- YMg$_{5}$ intermetallic in P6/mmm, hexagonal: TM ΔH$_{f}$ 0.00 eV atom⁻¹
- Hg2Pb5S4Se3 in R3m: LDA (remark: doubtful: it includes the strain energy of another functional's geometry) ΔH$_{f}$ -0.45 eV atom⁻¹
- V$_{5}$Pd intermetallic in Cmmm, orthorhombic: HSE03 (remark: without LO-TO splitting) highest-frequency Γ mode without LO–TO splitting 300 cm^-1
- Cd$_{2}$GeSe$_{4}$ in I$\bar{4}$2m, tetragonal, (001) biaxial strain, ε = +2.4%: HSE06 calculated electronic band gap 2.24 eV
- Ni3In2Bi in P-6m2: PBEsol elastic stiffness coefficient c$_{44}$ 44.19 GPa, polycrystalline Poisson's ratio ν (Hill average) 0.318, aggregate compressional wave velocity V$_{P}$ 4.269 km s⁻¹, aggregate shear-wave velocity V$_{S}$ 2.207 km s⁻¹, elastic-constant Debye temperature T$_{D}$ 283.3 K
- AlGa$_{2}$La$_{3}$Y$_{3}$Zn$_{3}$ in Imm2, orthorhombic: MACE-MPA-0 (machine-learned potential) lowest Γ-point phonon frequency excluding acoustic modes (imaginary reported as negative) 38.21 cm^-1
- titanium silicide Ti$_{3}$Si in I4/mmm, tetragonal: MS2 (remark: doubtful: it includes the strain energy of another functional's geometry) ΔH$_{f}$ -0.38 eV atom⁻¹
- L12 FePd$_{3}$, at p = 5 GPa: r2SCAN average volume per atom 14.0 Å³/atom
- Rh$_{3}$Zn$_{2}$In intermetallic in P4/mmm, tetragonal: MS-PBEl (remark: doubtful: it includes the strain energy of another functional's geometry) ΔH$_{f}$ -0.40 eV atom⁻¹
- BaIn2Te2Se2 in C2: PBEsol static relative permittivity 13.4
- AlGa$_{2}$N$_{2}$P in Imm2, orthorhombic, (100) biaxial strain, ε = +0.5%: HSE06 calculated E$_{g}$^dir 1.117 eV, energy difference ΔE with respect to the unstrained lattice 0.690 meV atom⁻¹, half-trace of the in-plane stress tensor (compression negative) 1.692 GPa
- CaAuZn2Ge in I4mm: MACE-MPA-0 (machine-learned potential) ΔH$_{f}$ -0.46 eV atom⁻¹
- As$_{2}$Ir$_{2}$SeTe in P2$_{1}$, monoclinic: PET-OMat-S (machine-learned potential) ΔH$_{f}$ -0.44 eV atom⁻¹
- yavapaiite-type GeO$_{8}$P$_{2}$Sr in C2/m, monoclinic, under uniaxial strain of +1% in the [010] direction: LDA calculated E$_{g}$^dir 4.229 eV
- barium zinc oxide BaZnO$_{2}$ in Cmcm, orthorhombic: r2SCAN (remark: without LO-TO splitting) highest-frequency Γ mode without LO–TO splitting 644 cm^-1
- GaAl2P3 in Immm: PBEsol average DOS within approximately ±0.2 eV of the Fermi level 0.426 states/eV per atom
- gallium sulfide Ga$_{2}$S$_{3}$ in R$\bar{3}$, rhombohedral: PBEsol (remark: without LO-TO splitting) highest-frequency Γ mode without LO–TO splitting 344 cm^-1; vs measured: Ga2S3 (Cc): highest zone-centre phonon 407 cm⁻¹ (powder, Raman scattering)
- Ag2HgSnS3Se in Cm: r2SCAN0 calculated E$_{g}$^dir 1.738 eV
- Cd$_{6}$Se$_{3}$Te$_{4}$Zn in R3m, rhombohedral: Stillinger-Weber (force field) average volume per atom 30.4 Å³/atom
- magnesium cadmium zinc telluride Mg$_{2}$CdZnTe$_{4}$ in P$\bar{4}$m2, tetragonal, at p = 3 GPa: r2SCAN (remark: without LO-TO splitting) highest-frequency Γ mode without LO–TO splitting 311 cm^-1
- SrRuIrAs2 in I-4m2: r2SCAN+SOC ΔH$_{f}$ -0.76 eV atom⁻¹
- yttrium lutetium boride Y$_{3}$LuB$_{4}$ in Cm, monoclinic: SG4 average DOS within approximately ±0.4 eV of the Fermi level 0.629 states/eV per atom
- AsBa$_{3}$ISe$_{2}$Sr in Pm, monoclinic: PET-OMat-S+D3(BJ) (machine-learned potential) incompressibility 34 GPa
- indium gallium nitride In$_{3}$GaN$_{4}$ in P$\bar{4}$3m, cubic: PET-OMAD-S (machine-learned potential) aggregate compressional wave velocity V$_{P}$ 5.710 km s⁻¹, aggregate shear-wave velocity V$_{S}$ 2.980 km s⁻¹, elastic-constant Debye temperature T$_{D}$ 408.0 K
- calcium bismuth aluminum oxide CaBiAlO$_{4}$ in C2/m, monoclinic: PBEsol ΔH$_{f}$ -2.30 eV atom⁻¹
- Hg$_{2}$S$_{2}$Te$_{3}$Zn$_{3}$ in Imm2, orthorhombic: HSE06 average volume per atom 27.5 Å³/atom
- BaCa$_{4}$Cd intermetallic in P4/mmm, tetragonal, (001) biaxial strain, ε = -3%: HSEsol lowest Γ-point phonon frequency excluding acoustic modes (imaginary reported as negative) 34.04 cm^-1
- Ag$_{4}$Al intermetallic in Immm, orthorhombic, at p = 5 GPa: PBEsol (remark: without LO-TO splitting) highest-frequency Γ mode without LO–TO splitting 240 cm^-1
- BaIO$_{6}$Rh in P312, trigonal: SCAN+rVV10 m$_{e}$* 1.01 m₀
- Sr2CaO2ClBr in I4mm: MACE-MPA-0 (machine-learned potential) (remark: without LO-TO splitting) highest-frequency Γ mode without LO–TO splitting 531 cm^-1
- BaBrPSr in R3m, rhombohedral: LDA calculated E$_{g}$^dir 1.508 eV
- Ag$_{2}$O$_{4}$SiZn in I$\bar{4}$, tetragonal: r2SCAN average volume per atom 12.9 Å³/atom; vs measured: Ag2O4SiZn (Pc): volume 12.98 Å³/atom (diffraction)